CuSn₄ (Ccce, No. 68) (-1% (001) biaxial strain) was studied in RPBE, where its volume equals 25.6 Å³ per atom.
CuInSe₂ (Pmm2, No. 25) was studied in DFT (PBE), where its volume equals 25.4 Å³ per atom. In experiments on CuInSe2 (I-42d), the volume is 24.24 Å³/atom (diffraction).
CuIr₃Ni₂ (P3m1, No. 156) was studied in RPBE, where its net magnetic moment equals 0.30 μB per atom.
Within DFT (PBE), FePt (R-3m, No. 166) is found to have a volume of 14.2 Å³ per atom. In experiments on FePt (P4/mmm), the volume is 13.80 Å³/atom (diffraction).